First-principles data

Fe3Si [Fm-3m]; rev-vdW-DF2; average volume per atom 10.8 Å^3/atom [measured: volume = 11.34 Å³/atom (diffraction)]
Ag₂KPS₄ [I-42m]; LAK; lattice constant a 6.748 Å; c 8.359 Å [measured: a = 6.598, c = 8.155 Å (single crystal, 293 K, single-crystal X-ray diffraction)]
calcite-type VBO3 [R-3c]; r2SCAN0; net magnetization 0.40 μB per atom [measured: saturation moment per atom = 0.362 μB (single crystal, static magnetisation)]
huntite-type B₄Fe₃GdO₁₂, at the r2SCAN+U geometry; PBEsol with its own U and V; Gd spin magnetic moment ms 6.84 Bohr magnetons
β-CdP₂; GGA-PBEsol; ε∞ 10.2 [measured: CdP2 (tetragonal): electronic permittivity = 7.7 (single crystal, along c, 300 K, infrared reflectivity oscillator fit)]
C14 TiCr2 [P63/mmc]; revPBE; formation energy from the elements -0.08 eV atom⁻¹
CaO₅SiSn [C2/c]; B3LYP; average volume per atom 12.6 Å^3/atom [measured: volume = 12.17 Å³/atom (diffraction)]
bütschliite C₂CaK₂O₆; r2SCANh, Reuss's bound, as under hydrostatic pressure; incompressibility 48 GPa [measured: bulk modulus = 46.9 GPa (single crystal, 295 K, single-crystal and powder synchrotron XRD in a diamond anvil cell)]